{"compound": "NiCaGe3", "space_group": "Cmmm, No. 65", "method": "r²SCAN", "plasma frequency ω_p [eV]": 4.21, "v_F,rms [×10⁵ m/s]": 6.16, "interconnect figure of merit ρλ [×10⁻¹⁶ Ω m²]": 18.6, "ħω_p,min [eV]": 2.29, "maximum plasma frequency [eV]": 5.05, "figure of merit ρλ along the optimal transport axis [×10⁻¹⁶ Ω m²]": 14.1}
{"compound": "Mo8VNb2", "space_group": "P1, No. 1", "method": "r²SCAN", "Nb 4d PDOS per atom integrated over occupied states": 4.2, "E_F-referenced center of mass of the occupied Nb 4d partial DOS [eV]": -2.36, "V 3d PDOS per atom integrated over occupied states": 3.8, "E_F-referenced center of mass of the occupied V 3d partial DOS [eV]": -1.60, "Mo 4d PDOS per atom integrated over occupied states": 5.2, "E_F-referenced center of mass of the occupied Mo 4d partial DOS [eV]": -2.61}
{"compound": "RuSbTe", "space_group": "P2_1, No. 4", "method": "r2SCAN+SOC", "magnitude of the valence-band spin splitting [meV]": 6, "linear-in-k valence-band spin-splitting parameter [eV Å]": 0.18, "spin-splitting energy ΔE (CB) [meV]": 0.00, "spin-splitting strength α in the conduction band [eV Å]": 0.06}
{"compound": "MoAlInO6", "space_group": "P4_2nm, No. 102", "method": "r²SCAN", "average electron effective mass [m_0]": 1.20}
{"compound": "SnGaIn6", "space_group": "P-1, No. 2", "method": "r²SCAN", "ΔE_f [eV atom⁻¹]": 0.04}
{"compound": "Bi5Ca8Te", "space_group": "I-4, No. 82", "method": "r2SCAN+rVV10", "cell volume per atom [Å³ per atom]": 31.3}
{"compound": "AlAsO4", "space_group": "P2_1, No. 4", "method": "r²SCAN", "energy above the hull (EAH) [meV/atom]": 24, "energy of cohesion [eV atom⁻¹]": 5.12, "density [g/cm³]": 2.80, "observed": "AlAsO4 (alarsite, P3121): density = 3.32 g/cm³"}
{"compound": "Rb8H3Cl4F", "space_group": "R-3m, No. 166", "method": "r2SCAN+rVV10", "Rb 4p PDOS per atom integrated over occupied states": 6.0, "normalized first moment of the occupied Rb 4p projected density of states about the VBM [eV]": -10.12, "H 1s PDOS per atom integrated over occupied states": 1.6, "normalized first moment of the occupied H 1s projected density of states about the VBM [eV]": -0.12, "Cl 3p PDOS per atom integrated over occupied states": 5.8, "normalized first moment of the occupied Cl 3p projected density of states about the VBM [eV]": -2.27}
{"compound": "AlIn4Sr5", "space_group": "P4/mmm, No. 123", "method": "r²SCAN", "average QTAIM charge of Sr [e]": 1.27, "average QTAIM charge of In [e]": -1.27, "average QTAIM charge of Al [e]": -1.28}
{"compound": "CuLa2FrS4", "space_group": "Cmcm, No. 63", "method": "r2SCAN+rVV10", "average QTAIM charge of Fr [e]": 0.80, "average QTAIM charge of La [e]": 1.90, "average QTAIM charge of Cu [e]": 0.46, "average QTAIM charge of S [e]": -1.26}
{"compound": "C7H6Cl2O3S", "space_group": "P-1, No. 2", "method": "r2SCAN+rVV10", "cell volume per atom [Å³ per atom]": 11.9, "observed": "volume = 12.39 Å³/atom (180 K, diffraction)"}
{"compound": "LaPS4", "space_group": "P2_1/m, No. 11", "method": "HSE", "computed E_gap [eV]": 3.09}